First-principles data

ordered Al0.5Ga1.5NP in P3m1 (biaxially strained by +2.4% in the (0001) plane) was studied in DFT-r2SCAN (remark: doubtful: it includes the strain energy of another functional's geometry), where its energy relative to the unstrained cell equals 7.813 meV/atom.
ordered Si0.5Ge0.25Sn0.25 in P-6m2 (biaxially strained by +2.4% in the (0001) plane) was studied in PET-MAD-S 1.6 (machine-learned potential), where its energy relative to the unstrained cell equals 12.03 meV/atom and its mean in-plane stress, positive in tension equals 3.190 GPa.
AsNb3P2 in Cm (Cm ordered phase, 42% dissimilar pairs) was studied in DFT (LDA), where its density of states within about 0.4 eV of the Fermi level equals 0.273 states/eV per atom.
Within DFT-PBE, ordered HgSe0.25Te0.75 in P-4m2 is found to have a lowest optical phonon at the zone centre (negative if imaginary) of 13.69 cm⁻¹.
zinc-blende CdSe in F-43m (+1.5% shear strain between [001] and [110]) was studied in PET-OMat-S (machine-learned potential), where its energy relative to the unstrained cell equals 0.444 meV/atom and its shear stress equals 0.321 GPa.
Au2Sc in I4/mmm was studied in DFT-r2SCAN, where its density of states within about 0.2 eV of the Fermi level equals 0.340 states/eV per atom and its mean Fermi velocity equals 6.059 10⁵ m/s.
Within PET-OMat-S (machine-learned potential), ordered Hf0.5Zr0.5N in P4/mmm is found to have a shear modulus (Hill average) of 131.4 GPa, a Young's modulus (Hill average) of 334.8 GPa, an elastic constant C11 of 412.1 GPa, an elastic constant C12 of 209.2 GPa, an elastic constant C13 of 118.9 GPa and an elastic constant C33 of 504.1 GPa.
Within PBE+D3(BJ), GaLiSSe in P-3m1 (at the lattice parameters of InGaSSe) is found to have a mean distance to the nearest neighbour of 2.451 Å and a mean distance from the Li site to its 4 nearest neighbours of 2.462 Å.
LiMgAs in F-43m was studied in DFT-PBE, where its computed band gap equals 1.37 eV.
Within PET-OMat-S (machine-learned potential), As2CoMnV2 in R3m (biaxially strained by -1.5% in the (11-20) plane) (remark: without LO-TO splitting) is found to have a top optical phonon of 335 cm⁻¹.
AlGdPb in Cmcm was studied in PBE+U, where its volume equals 25.8 Å³ per atom.
Within PBE+D3(BJ), SSeTi in P3m1 is found to have a density of states within about 0.2 eV of the Fermi level of 0.251 states/eV per atom, a mean Fermi velocity of 3.682 10⁵ m/s, a shear modulus (Hill average) of 31.01 GPa, a Young's modulus (Hill average) of 74.76 GPa, an elastic constant C11 of 125.4 GPa and an elastic constant C12 of 26.09 GPa.
FeIn2MnO6 in R3 (at the lattice parameters of Bi2MnFeO6) was studied in DFT-PBE, where its density of states within about 0.2 eV of the Fermi level equals 0.523 states/eV per atom, its spin polarisation near the Fermi level equals -30.80 % and its largest spin moment on one atom equals 3.625 μB.
Within DFT-PBEsol, B2NP in P3m1 is found to have a volume of 8.7 Å³ per atom.
As2MgSn in I-42d (at the lattice parameters of MgGeAs2) was studied in DFT-PBEsol, where its bulk modulus equals 79 GPa.
EuTlSSe in R3m was studied in DFT-r2SCAN, where its computed band gap equals 0.00 eV.
rutile NbO2 in P4_2/mnm was studied in DFT-PBE, where its lattice constant a equals 4.963 Å, its lattice constant c equals 2.919 Å, its density equals 5.770 g/cm³ and its mean distance to the nearest neighbour equals 2.031 Å. Experiment gives it a = 4.846, c = 3.031 Å (rutile, high-temperature form) and a density of 5.9 g/cm³ (rutile type).
Hf2IPSi2 in P4mm was studied in DFT-r2SCAN, where its energy of formation equals -0.68 eV per atom.
Within GFN1-xTB (tight binding), B3GaP4 in Imm2 (at 3 GPa) is found to have a computed band gap of 0.00 eV.
Li5PS4Cl2 in Amm2 was studied in DFT-PBEsol, where its energy of formation equals -1.26 eV per atom.
AlAs2B in R3m was studied in DFT-r2SCAN (remark: without LO-TO splitting), where its top optical phonon equals 637 cm⁻¹.
Within PET-OMat-S (machine-learned potential), Mn2NiCo in Pmm2 is found to have a lowest optical phonon at the zone centre (negative if imaginary) of 138.8 cm⁻¹.
Within DFT (LDA), η2-AlCu in C2/m (+2.4% biaxial strain in the (001) plane) is found to have a volume of 13.7 Å³ per atom. Measurements on unstrained AlCu (C2/m) find a volume of 14.03 Å³/atom (diffraction).
Within DFT-PBE, Ag3Zn2 in R-3m is found to have a lattice constant a of 2.911 Å, a lattice constant c of 34.40 Å, a density of 8.968 g/cm³ and a mean distance to the nearest neighbour of 2.798 Å.